DFT results

1. ordered Mg0.5Zn0.5O in R3m, rhombohedral, under biaxial strain of -1.2% in the (0001) plane: r2SCAN+D3(BJ)-ATM computed band gap 2.3 eV [lab value: Mg0.5Zn0.5O (alloy): band gap 4.5 eV (film)]
2. ordered InSe0.25S0.75 in P-3m1, trigonal, under biaxial strain of +2% in the (0001) plane: r2SCAN+D3(BJ) lattice parameter a 3.987 Å, c lattice constant 32.42 Å, D_calc 4.721 g/cm³, average nearest-neighbor distance 2.571 Å, shortest bond length from S to its first coordination sphere 2.549 Å, longest S bond length in the first coordination shell 2.549 Å
3. ordered Ge0.5Si0.5O2 in C2, monoclinic: PBEsol electron band mass 0.64 m0
4. NbSTe in P63mc, on the lattice of MoSTe: PBE+D3(BJ) average DOS within approximately ±0.2 eV of the Fermi level 1.389 states/eV per atom
5. ordered AlP0.5Sb0.5 in P-4m2, tetragonal, uniaxially strained by +2.4% along [100], zero transverse strain: PBE+D3 frequency of the lowest Γ-point optical mode (negative values denote imaginary frequencies) 99.40 cm^-1
6. ordered Ba0.5Ca0.5CuSi in Pmm2, orthorhombic, lattice parameters set to BaCaAu2Si2 values: PBEsol average DOS within approximately ±0.2 eV of the Fermi level 0.653 states/eV per atom
7. In2GaAlO6 in R3, -3% uniaxial strain along [11-20]: MACE-MPA-0+D3(BJ) (machine-learned potential) E(ε) − E(0) 7.355 meV atom⁻¹, uniaxial stress σ (positive in tension) -7.112 GPa
8. CaWO4 in I41/a, -2% biaxial strain in the (001) plane: PBE average volume per atom 13 Å³ per atom [lab value: unstrained CaWO4 (I41/a): volume 13.03 Å³/atom (diffraction)]
9. lead diselenite in P2_1/c, monoclinic, under uniaxial strain of -1% in the [010] direction: r2SCAN lattice parameter a 4.582 Å, unit-cell parameter b 9.437 Å, c lattice constant 12.55 Å, D_calc 5.828 g/cm³, average nearest-neighbor distance 1.800 Å, shortest bond length from Se to its first coordination sphere 1.670 Å [lab value: PbSe2O5 (P21/c): a = 4.515 Å (295 K, diffraction structure determination, on the paper's own axes); unstrained PbSe2O5 (monoclinic): density 5.93 g/cm³ (X-ray diffraction)]
10. Sn3As4 in P-43m, cubic: PET-OMat-S (machine-learned potential) speed of sound (longitudinal, polycrystalline) 3.304 km s⁻¹, transverse sound velocity v_t of the polycrystalline aggregate 1.950 km s⁻¹, Debye temperature from elastic constants 209.2 K
11. In2AlSb3 in I-4m2, tetragonal: PET-OMat-S (machine-learned potential) average volume per atom 34 Å³ per atom
12. ordered Ba0.5Sr0.5Hf0.5Zr0.5O3 in F-43m, cubic, under biaxial strain of -1% in the (001) plane: PBE computed band gap 3.4 eV
13. WNb2ReS8 in Pmm2, orthorhombic, under biaxial strain of -2% in the (001) plane: optB88-vdW computed band gap 0.0 eV
14. ordered In0.5Ga0.5S in P-6m2, hexagonal: MACE-MPA-0+D3(BJ) (machine-learned potential) E_f -0.6 eV/atom
15. Ba2ZnTeO6 in Fm-3m, cubic, under biaxial strain of -2% in the (001) plane: HSE06@PBE computed smallest valence-to-conduction band gap at the same k-point 2.461 eV
16. LaNaOS in P4/nmm, tetragonal: MS2 electron band mass 0.52 m0
17. Cs2SrV4O12 in P4/mmm, tetragonal, at 1.5 GPa: PBEsol lattice parameter a 7.839 Å, c lattice constant 5.520 Å, D_calc 3.667 g/cm³, average nearest-neighbor distance 1.883 Å, shortest bond length from V to its first coordination sphere 1.645 Å, longest V bond length in the first coordination shell 1.785 Å [lab value: Cs2SrV4O12 (P4/mmm) at ambient pressure: a = 7.916, c = 5.58 Å (diffraction)]
18. ilmenite nickel(II) titanate in R-3, rhombohedral, under uniaxial strain of +2.4% in the [1-100] direction: PBE+U net spin moment 0.4 Bohr magnetons per atom [lab value: unstrained NiTiO3 (R-3): saturation moment per atom 0.446 μB (in a saturating field, 1.5 K, pulsed-field magnetisation)]
19. LuH2Cl in P6/mmm, hexagonal: PBEsol Voigt–Reuss–Hill shear modulus 28.46 GPa, polycrystalline Young's modulus (Hill) 74.76 GPa, elastic constant C11 133.7 GPa, elastic constant C12 40.20 GPa, elastic constant C13 -0.86 GPa, elastic constant C33 268.6 GPa
20. Hg2Mn3VO8 in P-1: PBE+U average volume per atom 13 Å³ per atom
21. YSc2AlN4 in P2/m, monoclinic: PET-MAD-S 1.6+D3(BJ) (machine-learned potential) frequency of the lowest Γ-point optical mode (negative values denote imaginary frequencies) -136.4 cm^-1
22. ordered AgTa0.5Nb0.5O3 in P4/m, tetragonal: PBEsol E_f -2.0 eV/atom
23. ordered PbZr0.5Ti0.5O3 in P4mm, tetragonal: PBEsol (remark: without LO-TO splitting) highest-frequency Γ mode without LO–TO splitting 783 cm^-1
24. Sc4In3N7 in C2/m, monoclinic, under uniaxial strain of +1% in the [010] direction: SevenNet-l3i5 (machine-learned potential) average volume per atom 12 Å³ per atom
25. ordered Si1.5Ge0.5C in Cmc2_1, orthorhombic, at 4 GPa: GFN1-xTB (tight binding) (remark: doubtful: it relaxed to a cell whose proportions differ from the given one's by over 8%) average volume per atom 15 Å³ per atom
26. HfSiC2 in P6_3mc, hexagonal, under biaxial strain of -1.6% in the (0001) plane: optB88-vdW hole effective mass m_h* harmonically averaged over directions 0.286 m0
27. CdZnSi in P-6m2, at 4 GPa: PET-MAD-S 1.6 (machine-learned potential) average volume per atom 18 Å³ per atom
28. CdSiN2 in R3m, rhombohedral: PET-OMat-S (machine-learned potential) (remark: without LO-TO splitting) highest-frequency Γ mode without LO–TO splitting 1039 cm^-1
29. L12 TiZn3 in Pm-3m, +1% uniaxial strain along [110]: WC average DOS within approximately ±0.2 eV of the Fermi level 0.761 states/eV per atom, mean magnitude of the group velocity on the Fermi surface 3.538 10⁵ m/s
30. wurtzite gallium(III) arsenide, under biaxial strain of +3% in the (0001) plane: PBE average volume per atom 25 Å³ per atom [lab value: unstrained GaAs (F-43m): volume 22.59 Å³/atom (diffraction)]
31. ScAlTe3 in P3m1, trigonal: PBE+D3(BJ) average volume per atom 30 Å³ per atom
32. WMo3S8 in Imm2, +0.75% uniaxial strain along [100]: PBE+D3(BJ) lattice parameter a 3.173 Å, unit-cell parameter b 24.14 Å, c lattice constant 5.447 Å, D_calc 5.795 g/cm³, average nearest-neighbor distance 2.399 Å, shortest bond length from S to its first coordination sphere 2.397 Å